BaZr3 in Fm-3m by PBE -> volume 26.7 Å³ per atom
trigonal Te by SevenNet-l3i5+D3(BJ) (machine-learned potential) (remark: doubtful: it relaxed to a cell whose proportions differ from the given one's by over 8%) -> volume 31.1 Å³ per atom [observed: volume = 33.94 Å³/atom (diffraction)]